Computed values

At the DFT (LDA) level, Al3ZnSr2 (Cm, monoclinic) shows a calculated band gap of 0.00 eV. According to hybrid DFT (HSE06), Al2W (Cmcm, orthorhombic) (at 6 GPa) has a calculated band gap of 0.00 eV. According to hybrid DFT (HSE06), GaLa2MgN (P4/mmm, tetragonal) has a calculated band gap of 0.00 eV. According to DFT (PBEsol), MgS (R3m, rhombohedral) has a calculated band gap of 3.31 eV. According to GW (G₀W₀@r²SCAN), hcp Ar (P63/mmc) has a calculated band gap of 13.60 eV. Measurements on Ar (Fm-3m) find a band gap of 14.2 eV (exciton series limit in absorption and reflection). At the TPSSh level, ScRbO2 (P6_3/mmc, hexagonal) (at 4.5 GPa) shows a calculated band gap of 4.56 eV. At the HSE12+SOC level, Cu2Sr2PAs (P-6m2, hexagonal) (remark: doubtful) shows a calculated band gap of 0.82 eV. According to HSE12s, Fe7Al2 (P-3m1) (+3.6% biaxial strain in the (0001) plane) has a calculated band gap of 0.00 eV. According to HSEsol, LiAgAl2 (P4/mmm) (on the lattice of PdAgAl2) has a calculated band gap of 0.00 eV. At the sX-LDA level, AgPbBr3 (Pm) (+2.4% biaxial strain in the (001) plane, other dimensions held) shows a calculated band gap of 3.29 eV. According to DFT (PBEsol), InAgZn (P4/nmm, tetragonal) (on the lattice of AuAgIn) has a calculated band gap of 0.00 eV. At the DFT (PBEsol) level, Al4InP3As2 (Imm2, orthorhombic) shows a calculated band gap of 1.40 eV. According to hybrid DFT (HSE06), tetragonal CdAg2I4 (I-42m, tetragonal) has a calculated band gap of 2.97 eV. At the MN15 level, RhKO2 (P6_3/mmc, hexagonal) shows a calculated band gap of 5.29 eV. According to DFT (r2SCAN), BaPdGe2 (R-3m) has a calculated band gap of 0.00 eV. At the DFT (PBEsol) level, ZnCd3O4 (P-43m, cubic) (-1% biaxial strain in the (110) plane) shows a calculated band gap of 0.00 eV. In the lab, unstrained ZnCd3O4 (alloy, Fm-3m) shows an optical gap of 2.8 eV. According to LC-ωPBE, Al3PSb2 (P3m1) (-0.8% uniaxial strain along [0001]) has a calculated band gap of 5.44 eV. At the r²SCANh level, Pb3Cl3I2Br (R3, rhombohedral) shows a calculated band gap of 3.50 eV. According to GLLB-SC, GeSi4C5 (Imm2, orthorhombic) has a calculated band gap of 2.47 eV. At the hybrid DFT (HSE06) level, LaNi2PO (Cmcm) shows a calculated band gap of 0.00 eV. At the hybrid DFT (HSE06) level, SnTiZn2O6 (R3, rhombohedral) (on the lattice of Zn2HfSnO6) shows a calculated band gap of 4.15 eV. According to MVS, PbSr2O4 (I4/mmm, tetragonal) (on the lattice of Sr2GeO4) has a calculated band gap of 3.32 eV. Experimentally, PbSr2O4 (Pbam) has an optical gap of 1.75 eV (roughly, at room temperature, by diffuse reflectance, on a powder). At the AM05 level, TaIrPtZn (I-4m2) shows a calculated band gap of 0.00 eV. According to hybrid DFT (HSE06), GaRh2Mn (Fm-3m, cubic) (+0.75% uniaxial strain along [001]) has a calculated band gap of 0.00 eV.